Hg (R-3m): theory against experiment

Density: calculated: r2SCAN 12.34 g/cm³ | lab: 14.3 g/cm³ (rhombohedral); 14.2 g/cm³ (solid, solid); 14.193 g/cm³ (solid, 234.35 K)
Cohesive energy: calculated: r2SCAN 0.46 eV/atom | lab: 0.694 eV per atom (solid, sublimation energy); 0.67 eV per atom (solid, 0 K); 65 kJ/mol, or 0.674 eV per atom (solid, 0 K)
Band gap: calculated: r2SCAN 0.00 eV; HSE06 0.00 eV | lab: 0 eV (solid, a metal, no gap)
Volume: calculated: r2SCAN 26.99 Å³/atom | lab: 23.35 Å³/atom (diffraction)